DFT results

monoclinic Rb2Te5 in C2/m by GW (G0W0 from r²SCAN) -> theoretical electronic band gap 1.22 eV
Ba4Sr3Ca2 in C2/m, (100) surface, 9.0 Å film by HISS+SOC -> theoretical electronic band gap 0.00 eV
hexagonal Mg2CoSn (0001) in P6_3/mmc, 8.6 Å film by HSE06 -> theoretical electronic band gap 0.00 eV
CaSb2F12 in P-1 by rVV10 -> theoretical electronic band gap 4.42 eV
trigonal CuZnAs (0001) in P-3m1, 14.4 Å film by HSE06 -> theoretical electronic band gap 0.00 eV
SrAu5Zn, slab model of the (100) surface, about 11 Å thick by HSE06 -> theoretical electronic band gap 0.00 eV
OsAl2 in I4/mmm, (001) surface, 8.3 Å film by HSE12 -> theoretical electronic band gap 0.00 eV
rhombohedral Mg2Cd3Te5 (11-20) in R3m, 4.6 Å film by HSE06 -> theoretical electronic band gap 3.06 eV; vs expt.: Cd0.6Mg0.4Te (alloy, F-43m): band gap = 2.35 eV (film, 5 K)
rhombohedral Ta6V7 (10-11) in R-3m, 12.8 Å film by HSE06 -> theoretical electronic band gap 0.00 eV
Ni6Zn2Ge, (10-10) film, about 12 Å thick (on the ordered crystal's own axes) by HISS -> theoretical electronic band gap 0.00 eV
VRhAs, slab model of the (100) surface, about 12 Å thick, with Bi for the outermost As by optB88-vdW (remark: doubtful) -> theoretical electronic band gap 0.00 eV
orthorhombic Hf4N in Cmmm by WC -> theoretical electronic band gap 0.00 eV
hexagonal Ta2WN3 (11-20) in P-6m2, 7.3 Å film by r²SCAN+SOC -> theoretical electronic band gap 0.00 eV
monoclinic LiScSi2O6 in C2/c by HSE06 -> theoretical electronic band gap 7.11 eV
RbKMg2Bi2 in P4mm by HSE06 -> theoretical electronic band gap 0.92 eV
tetragonal Ti3Ir2Pt in P4/mmm by r²SCAN+SOC -> theoretical electronic band gap 0.00 eV